Computed values

Within HSE06 hybrid DFT, trigonal CsRb3K2As2 (P3m1) is found to have a computed largest eigenvalue gap in the neighborhood of the Fermi level of 0.529 eV and a computed occupied-unoccupied gap of 0.529 eV.
A neutral vacancy on the Hf sublattice (site 1 of 2) in trigonal Hf4TiS10 (P-3m1) (simulation box of 45 atoms) was studied in LC-ωPBE, where its computed largest eigenvalue gap in the neighborhood of the Fermi level equals 5.741 eV and its computed occupied-unoccupied gap equals 5.741 eV.
Within DD-r2SCANH, tetragonal MgCd5Te6 (P-4m2) is found to have a computed largest eigenvalue gap in the neighborhood of the Fermi level of 2.117 eV and a computed occupied-unoccupied gap of 2.117 eV.
A neutral F interstitial defect in monoclinic Cs5Br3I2 (C2/m) (simulation box of 30 atoms) was studied in vdW-DF2, where its computed largest eigenvalue gap in the neighborhood of the Fermi level equals 3.611 eV and its computed occupied-unoccupied gap equals 0.000 eV.
Within mBEEF, a Ga dopant on a Zn site in tetragonal ZnAl2Se4 (P-42m) (1 of 8 replaced) is found to have a computed largest eigenvalue gap in the neighborhood of the Fermi level of 1.957 eV and a computed occupied-unoccupied gap of 0.272 eV. Measurements on undoped ZnAl2Se4 (I-4) find a band gap of 3.52 eV (13 K, optical energy gap).
Within B1WC, rhombohedral Y3VO6 (R-3) (remark: doubtful) is found to have a computed largest eigenvalue gap in the neighborhood of the Fermi level of 2.334 eV.
A Ba dopant on a K site in monoclinic KTaO3 (C2/c) (1 of 8 replaced) was studied in SCAN+rVV10, where its computed largest eigenvalue gap in the neighborhood of the Fermi level equals 3.192 eV and its computed occupied-unoccupied gap equals 0.815 eV. As measured, undoped KTaO3 (Pm-3m) has a band gap of 3.4 eV.
Within GW (G₀W₀@r2SCAN), a neutral O vacancy (next to 1 Mn and 2 Sc) in Sc2MnTeO8 (Cmmm) (24-atom cell) is found to have a computed largest eigenvalue gap in the neighborhood of the Fermi level of 2.385 eV and a computed occupied-unoccupied gap of 2.385 eV.